First-principles data

| compound | symmetry | system | functional | volume [Å³/atom] | experiment |
|---|---|---|---|---|---|
| Ta2CrAg2 | Fmmm, orthorhombic | under an applied pressure of 7.5 GPa | PBEsol | 16 | - |
| SnO2 | R32, rhombohedral | - | PBE | 27 | SnO2 (P42/mnm): volume = 11.97 Å³/atom (diffraction) |
| ordered CoGe0.5Si0.5 | P4/mmm, tetragonal | - | LDA | 11 | - |
| WSnSe4 | P3m1, trigonal | - | r2SCAN+rVV10 | 24 | - |
| Cu3Sn | Pmmn, orthorhombic | under an applied pressure of 6 GPa | MACE-MPA-0 (machine-learned potential) | 14 | Cu3Sn (Pmmn) at ambient pressure: volume = 14.05 Å³/atom (diffraction) |
| C54 TiSi2 | - | -1.2% [100] uniaxial strain | LDA | 13 | unstrained TiSi2 (Fddd): volume = 14.14 Å³/atom (diffraction) |
| ordered ZnS0.8Se0.2 | Cm, monoclinic | - | PET-OMat-S (machine-learned potential) | 21 | - |
| TaP | P-6m2 | - | PBE | 16 | - |
| B1 ScP | - | - | PBE | 19 | volume = 18.74 Å³/atom (diffraction) |
| zinc-blende InAs | - | biaxially strained by +2% in the (110) plane | SevenNet-l3i5 (machine-learned potential) | 30 | unstrained InAs (F-43m): volume = 27.79 Å³/atom (diffraction) |
| FePtNi | P3m1 | +0.8% biaxial strain in the (11-20) plane | MACE-MPA-0 (machine-learned potential) | 13 | - |
| Sc2ZnSnO6 | P-6m2, hexagonal | - | PBEsol | 12 | - |